{"compound": "Cu₃Ir", "space_group": "Pm-3m, No. 221", "method": "r2SCAN+rVV10", "volume per atom [Å^3/atom]": 12.2}
{"compound": "AgGaO₂", "space_group": "I-42d, No. 122", "system": "ε_[110] = -2.4%, uniaxial", "measured": "unstrained AgGaO2 (Pna21): volume = 13.59 Å³/atom (293 K, diffraction)", "method": "HSE06", "volume per atom [Å^3/atom]": 13.6}